Within rVV10, ordered Hf0.5Zr0.5Se5 (Amm2) is found to have a formation energy of -0.63 eV/atom.
Within DFT-r2SCAN, Zr3SnSi (zirconium tin silicide) (Cmmm) is found to have a formation energy of -0.73 eV/atom.
Within DFT-PBEsol, Ti3Nb2Al2C3 (titanium niobium aluminum carbide) (R3m) is found to have a formation energy of -0.76 eV/atom.
LiLuF4 (I41/a) was studied in DFT-r2SCAN, where its formation energy equals -4.01 eV/atom.
intermetallic HfTiZr8In2 (C2/m) was studied in PET-OMat-S (machine-learned potential), where its formation energy equals -0.11 eV/atom.
Ba2Pt6GaAs (R-3m) was studied in DFT-HSE06 (remark: doubtful: it includes the strain energy of another functional's geometry), where its formation energy equals -0.83 eV/atom.
Within DFT-PBEsol, intermetallic YAu2Ga2 (I4/mmm) is found to have a formation energy of -0.63 eV/atom.
LaCO (C2/m) was studied in DFT-PBEsol, where its formation energy equals -1.91 eV/atom. When LaCO (C2/m) is measured, the formation enthalpy is -1339 kJ/mol for La2O2C2 (CO equilibrium pressure over La2O3 + C).
Si5Ge3SnC (Cm) was studied in DFT-PBEsol, where its formation energy equals 0.24 eV/atom.
ScCr2Te4 (scandium chromium telluride) (C2/m) was studied in rev-vdW-DF2 (remark: doubtful: it includes the strain energy of another functional's geometry), where its formation energy equals -0.46 eV/atom.
InSiO3 (P-31m) was studied in BLYP, where its formation energy equals -1.85 eV/atom.
Mn2Au3Al (P4mm) was studied in DFT-PBEsol, where its formation energy equals -0.09 eV/atom.
Sn2TeS6 (P-31m) was studied in r²SCAN+D3(BJ), where its formation energy equals -0.39 eV/atom.
Within DFT-r2SCAN, intermetallic PdPt5CoAl2 (Fmm2) is found to have a formation energy of -0.64 eV/atom.
Within MACE-MPA-0 (machine-learned potential), Zn6S5Se (R3) is found to have a formation energy of -0.79 eV/atom.
CaAg2GeS4 (I222) was studied in r²SCAN+D3(BJ), where its formation energy equals -0.88 eV/atom.
Within r²SCAN+D3(BJ)-ATM, intermetallic LuCuIn (P-62m) is found to have a formation energy of -0.47 eV/atom.
Within DFT-HSE06, Si4C (I41/amd) (remark: doubtful: it includes the strain energy of another functional's geometry) is found to have a formation energy of 0.27 eV/atom.
Within MACE-MPA-0 (machine-learned potential), HfTa2WC4 (hafnium tantalum tungsten carbide) (P2/m) is found to have a formation energy of -0.57 eV/atom.
Cu2GeS2Se (Imm2) was studied in SevenNet-0 (machine-learned potential), where its formation energy equals -0.31 eV/atom.
LaGaSbBi (C222_1) was studied in PET-OMat-S (machine-learned potential), where its formation energy equals -0.63 eV/atom.
Li4V4Os4SnPb3 (P-43m) was studied in DFT-r2SCAN, where its formation energy equals 0.00 eV/atom.
Within r²SCAN+SOC, TiNbVIr (F-43m) is found to have a formation energy of -0.52 eV/atom.
Within DFT-r2SCAN, intermetallic Sc2ZnAl3 (P6_3/mmc) is found to have a formation energy of -0.51 eV/atom.
Within DFT-PBEsol, Zr5NbB4C (C2/m) is found to have a formation energy of -0.53 eV/atom.
Within optB86b-vdW, intermetallic Ru5AuGa6 (Immm) (remark: doubtful: it includes the strain energy of another functional's geometry) is found to have a formation energy of -0.28 eV/atom.
Within rev-vdW-DF2, Nb2Fe3Al (P63/mmc) (remark: doubtful: it includes the strain energy of another functional's geometry) is found to have a formation energy of -0.28 eV/atom.
IrPd2AgO6 (R3) was studied in optB86b-vdW, where its formation energy equals -0.53 eV/atom.
intermetallic Y3Cu2In3 (P-62m) was studied in DFT (LDA) (remark: doubtful: it includes the strain energy of another functional's geometry), where its formation energy equals -0.47 eV/atom.
InGa6P7 (R3) was studied in MACE-MPA-0 (machine-learned potential), where its formation energy equals -0.39 eV/atom.
Zn3HgSe2Te2 (Cm) was studied in DFT-r2SCAN, where its formation energy equals -0.56 eV/atom.
intermetallic MgZrCo2 (Fm-3m) was studied in DFT-r2SCAN, where its formation energy equals -0.07 eV/atom.